r²SCAN run on W2VN3 (P-6m2) finished: elastic constant C33 = 795.4 GPa, elastic constant C44 = 170.1 GPa, VRH Poisson's ratio = 0.260, longitudinal sound velocity vl (polycrystalline) = 7.106 km s⁻¹, shear sound speed (polycrystalline) = 4.049 km s⁻¹, θD from elastic constants = 629.0 K
GGA-PBEsol run on Ge3C (P-4m2) finished: elastic constant C33 = 182.8 GPa, elastic constant C44 = 83.65 GPa, VRH Poisson's ratio = 0.238, calculated Vickers hardness (empirical relation) = 9.725 GPa, longitudinal sound velocity vl (polycrystalline) = 5.750 km s⁻¹, shear sound speed (polycrystalline) = 3.370 km s⁻¹
GGA-PBEsol run on wurtzite MgS (P63mc) finished: elastic constant C33 = 77.18 GPa, elastic constant C44 = 17.67 GPa, VRH Poisson's ratio = 0.361, longitudinal sound velocity vl (polycrystalline) = 6.256 km s⁻¹, shear sound speed (polycrystalline) = 2.921 km s⁻¹, θD from elastic constants = 346.8 K
GGA-PBE run on TaAgCo2 (P4/mmm) finished: elastic constant C33 = 283.1 GPa, elastic constant C44 = 136.7 GPa, VRH Poisson's ratio = 0.296, longitudinal sound velocity vl (polycrystalline) = 5.224 km s⁻¹, shear sound speed (polycrystalline) = 2.813 km s⁻¹, θD from elastic constants = 390.9 K
GGA-PBEsol run on ordered In0.25Ga0.75P (P-4m2) finished: elastic constant C33 = 124.5 GPa, elastic constant C44 = 58.60 GPa, VRH Poisson's ratio = 0.257, calculated Vickers hardness (empirical relation) = 6.971 GPa, longitudinal sound velocity vl (polycrystalline) = 5.692 km s⁻¹, shear sound speed (polycrystalline) = 3.254 km s⁻¹
GGA-PBEsol run on wurtzite ZnO, ε_biax = -1.5% in the (0001) plane finished: elastic constant C33 = 246.9 GPa, elastic constant C44 = 32.42 GPa, elastic strain energy = 4.299 meV atom⁻¹, average of the two in-plane principal stresses (tension taken as positive) = -3.213 GPa, VRH Poisson's ratio = 0.387, longitudinal sound velocity vl (polycrystalline) = 5.962 km s⁻¹; vs measured: ZnO (P63mc): C44 = 42.5 GPa (at room temperature, on a single crystal); unstrained ZnO (hexagonal, P63mc): Poisson's ratio = 0.358 (293 K, polycrystal average from single-crystal data); unstrained ZnO (zincite, P63mc): C33 = 210.9 GPa (single crystal, 298 K), longitudinal speed of sound = 6.4 km/s
GGA-PBEsol run on LaRh2Si2 (I4/mmm) finished: elastic constant C33 = 191.6 GPa, elastic constant C44 = 102.3 GPa, VRH Poisson's ratio = 0.248, longitudinal sound velocity vl (polycrystalline) = 5.791 km s⁻¹, shear sound speed (polycrystalline) = 3.354 km s⁻¹, θD from elastic constants = 429.9 K; vs measured: Debye temperature = 330 K
GGA-PBEsol run on NaNbO2 (P63/mmc) finished: elastic constant C33 = 259.5 GPa, elastic constant C44 = 79.33 GPa, VRH Poisson's ratio = 0.223, longitudinal sound velocity vl (polycrystalline) = 7.317 km s⁻¹, shear sound speed (polycrystalline) = 4.371 km s⁻¹, θD from elastic constants = 651.1 K
GGA-PBEsol run on B2NP (P-4m2), [001] axis strained uniaxially by +3% finished: elastic constant C33 = 498.4 GPa, elastic constant C44 = 231.8 GPa, elastic strain energy = 10.86 meV atom⁻¹, stress along the uniaxial loading direction (positive for tension) = 13.67 GPa, VRH Poisson's ratio = 0.135, longitudinal sound velocity vl (polycrystalline) = 12.48 km s⁻¹
GGA-PBEsol run on TiSiC2 (R3m), ε_biax = +0.75% in the (0001) plane finished: elastic constant C33 = 361.4 GPa, elastic constant C44 = 29.78 GPa, elastic strain energy = 1.549 meV atom⁻¹, average of the two in-plane principal stresses (tension taken as positive) = 2.964 GPa, VRH Poisson's ratio = 0.333, longitudinal sound velocity vl (polycrystalline) = 8.774 km s⁻¹
GGA-PBEsol run on TlGaSe2 (I4/mcm) finished: elastic constant C33 = 92.01 GPa, elastic constant C44 = 14.86 GPa, VRH Poisson's ratio = 0.287, longitudinal sound velocity vl (polycrystalline) = 2.779 km s⁻¹, shear sound speed (polycrystalline) = 1.518 km s⁻¹, θD from elastic constants = 171.7 K
GGA-PBEsol run on BaAlGeH (P3m1), [0001] axis strained uniaxially by +0.8% finished: elastic constant C33 = 62.84 GPa, elastic constant C44 = 42.19 GPa, elastic strain energy = 0.190 meV atom⁻¹, stress along the uniaxial loading direction (positive for tension) = 0.460 GPa, VRH Poisson's ratio = 0.189, longitudinal sound velocity vl (polycrystalline) = 4.651 km s⁻¹